DFT results

Q: What does r2SCAN+rVV10 give for orthorhombic Sr2Si [Pnma]?
A: The bulk modulus is 32 GPa.

Task: estimate the HSE06 with spin-orbit coupling result for Bi$_2$Sb$_2$S$_3$ [R-3m, no. 166].
Answer: theoretical band gap 0.16 eV

Task: estimate the DFT-HSE06 result for orthorhombic GeS [Pnma].
Answer: theoretical least direct gap 1.70 eV and theoretical band gap with spin-orbit coupling 1.68 eV
Measurements on it find a smallest direct gap of 1.6 eV (single crystal, room-temperature absorption) and a band gap of 1.6 eV.

Task: estimate the r2SCAN+rVV10 result for the (111) surface of rock-salt SnTe [Fm-3m].
Answer: surface energy 0.39 J/m²

Q: What does DFT-PBEsol give for PdSbTe [P2$_1$3, no. 198]?
A: The net moment is 0.00 μB per atom.

Task: estimate the r2SCAN+rVV10 result for CaLaO2(O2) [Cm].
Answer: shear modulus 29 GPa and Young's modulus 77 GPa

Task: estimate the r2SCAN+rVV10 result for cubic K$_2$TeBr$_6$.
Answer: volume 33.3 Å³ per atom
Experiment gives it a volume of 34.47 Å³/atom (diffraction).

Q: What does DFT-r2SCAN give for Mn2RuSi [F-43m]?
A: The largest atomic moment is 3.38 μB, the magnetisation is 0.00 T, the size of the spin polarisation at Fermi level is 0.00 % and the lead of parallel spins over the best other order is -168 meV per magnetic atom.